CoNiGeSi in P21 (-2% biaxial strain in the (001) plane) was studied in PBE, where its volume equals 11.8 Å3/atom.
Pb$_3$Sn$_2$S$_2$Se$_3$ in R3m (+1.5% biaxial strain in the (001) plane) was studied in MACE-MPA-0 (machine-learned potential), where its volume equals 28.5 Å3/atom.
Within r²SCAN+rVV10, Ge$_3$SiC$_2$ in P3m1 (at 2 GPa) is found to have a volume of 14.9 Å3/atom.
BaGeO$_2$S in P4/mmm was studied in PBEsol, where its volume equals 15.6 Å3/atom.
B$_2$SbAs in Pm was studied in LDA, where its volume equals 15.5 Å3/atom.
Within PET-OMAD-S (machine-learned potential), Hf2ZrBC2 in P3m1 (-1% uniaxial strain along [0001]) is found to have a volume of 12.8 Å3/atom.
In$_2$AlN$_2$Sb in Imm2 was studied in PET-OMat-S (machine-learned potential), where its volume equals 19.6 Å3/atom.
Within r2SCAN, Sc3GaN4 in C2/m is found to have a volume of 11.0 Å3/atom.
PbHf3Se8 in Cmmm (+0.75% uniaxial strain along [010]) was studied in SevenNet-l3i5 (machine-learned potential), where its volume equals 28.3 Å3/atom.
Cr$_2$AlB$_2$ MAB phase was studied in PBE, where its volume equals 9.5 Å3/atom.
Within rSCAN, Rb2SnF6 in P-3m1 is found to have a volume of 16.6 Å3/atom.
potassium tetrabromopalladate(II) in P4/mmm was studied in RPBE, where its volume equals 39.7 Å3/atom. When K2PdBr4 (P4/mmm) is measured, the volume is 33.79 Å³/atom (diffraction).
Ge$_4$STe$_3$ in Pm (+2% uniaxial strain along [001]) was studied in rev-vdW-DF2, where its volume equals 26.8 Å3/atom.
Within rSCAN, CuAu-ordered copper indium diselenide is found to have a volume of 24.5 Å3/atom. Experiment gives CuInSe2 (I-42d) a volume of 24.29 Å³/atom (diffraction).
Mg$_2$Cd$_4$Se$_3$Te$_3$ in P3m1 (-2.4% uniaxial strain along [11-20]) was studied in MACE-MPA-0+D3(BJ) (machine-learned potential), where its volume equals 30.9 Å3/atom.
Al$_2$PAs in P$\bar{4}$m2 (+2% uniaxial strain along [110]) was studied in PBE, where its volume equals 22.4 Å3/atom.
InAlPSb in R3m (-2.4% biaxial strain in the (0001) plane) was studied in PBEsol, where its volume equals 26.1 Å3/atom.
Within PET-OMat-S (machine-learned potential), Ga2B2N3P in P3m1 is found to have a volume of 10.4 Å3/atom.
YScGa$_2$O$_6$ in P$\bar{3}$m1 was studied in PBEsol, where its volume equals 11.6 Å3/atom.
Within PET-OMAD-S (machine-learned potential), In3AlP2As2 in C2 is found to have a volume of 25.3 Å3/atom.
CoPtPdNi in Cmmm was studied in PET-OMat-S (machine-learned potential), where its volume equals 13.4 Å3/atom.
CoCuAl$_2$ in P4/mmm (at 7.5 GPa) was studied in EAM (force field), where its volume equals 12.6 Å3/atom.
Within PBEsol, HfGe$_3$O$_8$ in Amm2 is found to have a volume of 10.4 Å3/atom.
Within LDA, GeSi$_3$ in R$\bar{3}$m is found to have a volume of 20.3 Å3/atom.